DFT results

barium strontium tantalum oxide Ba3SrTa2O9 (space group P-3m1), biaxial ε_∥ = -1%, (11-20) plane by AM05 -> volume 15 Å³/atom; vs experimental value: unstrained Ba3SrTa2O9 (P63/mmc): volume = 16.34 Å³/atom (diffraction)
tantalum tungsten telluride TaWTe4, two-dimensional crystal by DFT-PBEsol -> formation energy -0.2 eV/atom
CsHgAs3O6 (space group R3), (0001) biaxial strain, ε_∥ = +2%, ε_⊥ = 0 by HSE06@PBE -> theoretical smallest direct gap 2.876 eV
titanium tin sulfide TiSnS4 (space group Pc) by DFT-PBE (remark: doubtful: it relaxed to a cell whose proportions differ from the given one's by over 8%) -> volume 21 Å³/atom
Fe-Pt-Ni compound FePtNi2 (space group Pmmm), biaxial ε_∥ = +0.8%, (001) plane by DFT-PBEsol -> lattice constant a 2.621 Å, lattice constant b 3.545 Å, lattice constant c 5.179 Å, density 12.71 g/cm³, mean distance to the nearest neighbour 2.497 Å, shortest distance from Ni to its first shell of neighbours 2.440 Å
TiSiO4 (space group F-43m) by MACE-MPA-0 (machine-learned potential) -> shear modulus (Hill average) 26.75 GPa, Young's modulus (Hill average) 73.97 GPa, highest zone-centre vibration of the computed cell 1088 cm⁻¹
willemite-II silicon nitride, (001) biaxial strain, ε_∥ = -1.5%, ε_⊥ = 0 by DFT-PBEsol -> lowest optical phonon at the zone centre (negative if imaginary) 268.1 cm⁻¹, mean electronic relative permittivity 4.697; vs experimental value: unstrained Si3N4 (amorphous): electronic permittivity = 3.8
Ta2N (ditantalum nitride) (space group I4_1/amd) by DFT-PBE -> density of states within about 0.2 eV of the Fermi level 0.395 states/eV per atom
Au-Tl compound AuTl3 (space group Pm-3n) by DFT-PBEsol (remark: doubtful) -> density of states within about 0.2 eV of the Fermi level 0.351 states/eV per atom
strontium zirconium tin oxide Sr2ZrSnO6 (space group I4/m), ε_[001] = +1.6%, uniaxial by DFT-PBEsol -> lowest optical phonon at the zone centre (negative if imaginary) -62.87 cm⁻¹, mean electronic relative permittivity 4.386, long-wavelength refractive index (mean over directions) 2.094, birefringence (extraordinary less ordinary index) 0.033
Al3B2P2As3 (space group R3m), biaxial ε_∥ = -2%, (11-20) plane by DFT-PBE -> volume 18 Å³/atom
cobalt nickel cadmium nitride Co3Ni3Cd2N2 (space group P4mm) by DFT-HSE06 -> theoretical band gap 0.0 eV
Sc2BN3 (space group P-3m1) by LDA (VWN) -> density of states within about 0.2 eV of the Fermi level 0.016 states/eV per atom
pyrochlore yttrium pyrogermanate (space group Fd-3m) by PET-MAD-S 1.6 (machine-learned potential) -> volume 11 Å³/atom; vs experimental value: Y2Ge2O7 (P43212): volume = 13.01 Å³/atom (295 K, diffraction)
ScB7P8 (space group Imm2) by SevenNet-l3i5 (machine-learned potential) (remark: doubtful: it includes the strain energy of another functional's geometry) -> formation energy 0.2 eV/atom
CaCdBr4 (space group P2/m), -3% uniaxial strain along [001] by PBE+D3(BJ) -> volume 30 Å³/atom
gallium scandium oxide Ga3ScO6 (space group Cm), biaxial ε_∥ = -3.6%, (001) plane by MACE-MPA-0 (machine-learned potential) -> energy relative to the unstrained cell 28.20 meV/atom, mean in-plane stress, positive in tension -10.86 GPa
Sr2Fe2OS2F2 (space group I4/mmm), ε = +2% along [100], all other strain components zero by revTPSS -> density of states within about 0.2 eV of the Fermi level 0.308 states/eV per atom, spin polarisation near the Fermi level -68.62 %, largest spin moment on one atom 3.488 μB; vs experimental value: unstrained Sr2Fe2OS2F2 (I4/mmm): ordered moment = 3.3 μB (for Fe, 12 K, neutron powder diffraction)
MgZnO2 (space group Cm), -1% biaxial strain in the (100) plane by PET-MAD-S 1.6 (machine-learned potential) -> energy relative to the unstrained cell 1.585 meV/atom, mean in-plane stress, positive in tension -2.151 GPa
TlIn3SbBi3 (space group Amm2), -1.5% biaxial strain in the (001) plane by DFT-PBE -> theoretical band gap 0.0 eV
Mg6WSO12 (space group R-3) by DFT-PBEsol (remark: without LO-TO splitting) -> highest zone-center phonon frequency 854 cm-1
Hf2HF (space group P-4m2), at 6 gigapascals by DFT-PBE (remark: doubtful) -> lattice constant c 5.231 Å, mean distance to the nearest neighbour 2.013 Å, mean distance from the Hf site to its 4 nearest neighbours 2.074 Å
SbB5N6 (space group P3m1) by r²SCAN+D3(BJ) -> density of states within about 0.4 eV of the Fermi level 0.040 states/eV per atom
lanthanum chromium germanide LaCrGe3 (space group P6_3/mmc), FM spin arrangement by DFT-r2SCAN (remark: doubtful: it includes the strain energy of another functional's geometry) -> formation energy -0.5 eV/atom
CuAu-I ordered In0.5Ga0.5As (space group P-4m2) by DFT-PBEsol -> density 5.467 g/cm³, mean distance to the nearest neighbour 2.513 Å, lattice constant a 4.148 Å, lattice constant c 5.903 Å, mean distance from the As site to its 4 nearest neighbours 2.547 Å
Ga3AlSbAs3 (space group Cm) by GFN1-xTB (tight binding) -> lowest optical phonon at the zone centre (negative if imaginary) 26.88 cm⁻¹
hafnium zirconium tungsten silicide Hf2ZrWSi4 (space group Pmm2) by PET-MAD-S 1.6 (machine-learned potential) -> formation energy -0.4 eV/atom
ordered Ba0.5Ca0.5HfO3 (space group Pm) by DFT (LDA) -> density 7.637 g/cm³, mean distance to the nearest neighbour 2.137 Å, lattice constant a 4.123 Å, lattice constant b 5.766 Å, lattice constant c 5.766 Å, mean distance from the Hf site to its 6 nearest neighbours 2.051 Å
CaZn3O4 (space group I-42m) by DFT (LDA) -> mean electron effective mass 0.27 m_e
WTe2 (tungsten ditelluride), two-dimensional crystal by LAK -> lowest optical phonon at the zone centre (negative if imaginary) 120.7 cm⁻¹
titanium tungsten oxide TiWO5 (space group Amm2), biaxial ε_∥ = -3%, (100) plane by DFT-PBE -> lattice constant a 3.802 Å, lattice constant b 3.710 Å, lattice constant c 12.46 Å, density 5.890 g/cm³, mean distance to the nearest neighbour 1.869 Å, shortest distance from W to its first shell of neighbours 1.792 Å
Ge3Bi2Te6 (space group R3m), biaxial ε_∥ = -0.5%, (0001) plane by DFT (LDA) -> volume 29 Å³/atom; vs experimental value: unstrained Ge3Bi2Te6 (R3m): volume = 28.37 Å³/atom (diffraction)